Calculated properties

rhombohedral bismuth in R-3m; PBE; volume 36.8 Å³ per atom; vs lab value: volume = 35.39 Å³/atom (diffraction)
AlGa2As2Sb in Imm2; SevenNet-0 (machine-learned potential); elastic Debye temperature 240.5 K
BiNaSe2 (001) surface in Fd-3m, 9.1 Å film; PBE; mean distance to the nearest neighbour 2.898 Å; distance between the film's outermost nuclei 6.071 Å; shortest distance between two atoms 2.775 Å
zincite (zinc oxide); PBE; volume 12.4 Å³ per atom; vs lab value: volume = 11.80 Å³/atom (diffraction)
MoIr in P-6m2, (11-20) surface, 6.9 Å film; PBEsol; surface energy 3.47 J/m²
Li5Na3O4 in P-43m; PBEsol (remark: doubtful: the cell and its end members may not have kept one structure); energy of mixing from Li2O and Na2O in the Fm-3m structure 127.0 meV/atom
t-hafnium oxide (100) surface, 8.9 Å film; PBE0@PBE; ionization energy 6.68 eV
SnGe2 (11-20) surface in P3m1, 8.6 Å film, hydrogen-capped; PBE; ionization energy 4.53 eV
wurtzite magnesium oxide, Vac_Mg^×, 48-atom cell; PBEsol; net spin moment of the cell 2 μB; largest spin moment on one atom 0.344 μB
Ga4SbAs3 in P-43m; PET-OMAD-S (machine-learned potential); shear modulus (Hill average) 35.58 GPa; Young's modulus (Hill average) 89.15 GPa; energy of mixing from GaSb and GaAs in the F-43m structure 19.46 meV/atom
3C-silicon carbide, B_Si, 1 in 27; PBE; calculated widest gap near the Fermi level 1.300 eV; calculated gap between filled and empty levels 0.000 eV; vs lab value: undoped SiC (F-43m): band gap = 2.3 eV
BAlSb2 (11-20) surface in R3m, 6.1 Å film; LDA; work function 4.19 eV
rock-salt rubidium fluoride (001) surface, 17.2 Å film; r2SCAN; electron affinity 0.34 eV
ThO2 in Pnma, neutral O vacancy (3-fold site), 24-atom cell; r2SCAN; mean outward shift of the defect site's first shell of neighbours 0.054 Å; largest shift of a host atom 0.077 Å
AuSr2C (001) surface in Cmcm, 10.0 Å film; MACE-MPA-0 (machine-learned potential); surface energy 0.43 J/m²
Ta3S2 in Aem2, Ti_Ta (site 4 of 4), 1 in 24; PET-OMAD-S+D3(BJ) (machine-learned potential); substitution energy -0.46 eV
InNaS2 in R-3m; r²SCAN+D4; volume 20.7 Å³ per atom; vs lab value: volume = 20.76 Å³/atom (diffraction)
NiPt2CoFe4 in Amm2, Ga_Pt (site 1 of 2), 12.5% Ga; WC; density of states within about 0.4 eV of the Fermi level 0.982 states/eV per atom; spin polarisation near the Fermi level -40.48 %; net spin moment of the cell 52.76 μB; largest spin moment on one atom 2.677 μB
NbTaN2 (10-10) surface in P-3m1, 5.1 Å film; PBE; work function 4.29 eV
eta-Sn4Au in Ccce; PBE (remark: doubtful: it includes the strain energy of another functional's geometry); formation energy 0.01 eV per atom; vs lab value: Sn4Au (Aea2): formation enthalpy = -39.5 kJ/mol (solution calorimetry)
VHfTe4 in P2/m; PBE; density of states within about 0.2 eV of the Fermi level 0.491 states/eV per atom; spin polarisation near the Fermi level 56.34 %; largest spin moment on one atom 1.429 μB
Ga2TeSe in P63mc, freestanding sheet, 2 layers; LDA (remark: doubtful); electron effective mass 0.13 electron masses
Ge2SiN4 in R3m, In substituting for Si (6-fold site), 1 in 4; LDA (remark: doubtful); net spin moment of the cell 0.486 μB; largest spin moment on one atom 0.079 μB
SrNaAs in P-62m, Vac_Na^×, 27-atom cell; PBEsol (remark: doubtful: the moment doesn't fit the electron count, so bands are partly filled on this k-mesh); calculated widest gap near the Fermi level 0.904 eV; calculated gap between filled and empty levels 0.000 eV